{"formula": "Ti3Pt4", "sg": "I4/mmm", "case": "-0.8% uniaxial strain along [100]", "xc": "r²SCAN", "calculated energy band gap [eV]": 0.0}
{"formula": "In3PAs2", "sg": "Pmm2", "xc": "PET-OMat-S+D3(BJ) (machine-learned potential)", "remark": "without LO-TO splitting", "highest optical phonon frequency at Γ [1/cm]": 315}
{"formula": "CdInPS", "sg": "R3m", "xc": "r²SCAN", "formation energy from the elements [eV per atom]": -0.6}
{"formula": "ZnScGaSe3Te", "sg": "P1", "xc": "HSE12", "calculated energy band gap [eV]": 2.8}
{"formula": "chalcopyrite CuGaS2", "case": "-1% [110] uniaxial strain", "xc": "HISS+SOC", "cell volume per atom [A^3/atom]": 19, "experiment": "unstrained CuGaS2 (I-42d): volume = 18.72 Å³/atom (diffraction)"}
{"formula": "GeSi8C", "sg": "R3m", "xc": "GGA-PBEsol", "cell volume per atom [A^3/atom]": 18}
{"formula": "CsSnSe3", "sg": "P-1", "xc": "HSE", "calculated energy band gap [eV]": 2.1}
{"formula": "4H-ZnS", "case": "+2.4% [11-20] uniaxial strain", "xc": "Stillinger-Weber (force field)", "cell volume per atom [A^3/atom]": 20, "experiment": "unstrained ZnS (4-layer polytype, P63mc): volume = 19.81 Å³/atom (diffraction)"}